According to revTPSS, Mg5Pd [P-62m] has a volume of 19 Å³ per atom.
At the GGA-PBEsol level, K2CoF2Br2 [C2/m] (+1% biaxial strain in the (001) plane) (remark: doubtful: the cell isn't fully relaxed) shows a volume of 22 Å³ per atom.
At the r²SCAN level, BaTeO3 [P21/m] shows a volume of 19 Å³ per atom. In the lab, BaTeO3 (P21/m) shows a volume of 18.76 Å³/atom (diffraction).
At the r²SCAN level, K3OBr [P4/mbm] shows a volume of 28 Å³ per atom.
At the PET-MAD-S 1.6 (machine-learned potential) level, ordered PbSe0.8Te0.2 [R-3m] (at 8 GPa) shows a volume of 27 Å³ per atom.
At the PET-OMat-S (machine-learned potential) level, TaNbV2O10 [Amm2] shows a volume of 16 Å³ per atom.
At the MS2 level, Ba2TiSnO6 [Fm-3m] shows a volume of 13 Å³ per atom.
According to LAK, TiMnRhGe [F-43m] (-0.8% biaxial strain in the (001) plane) has a volume of 14 Å³ per atom.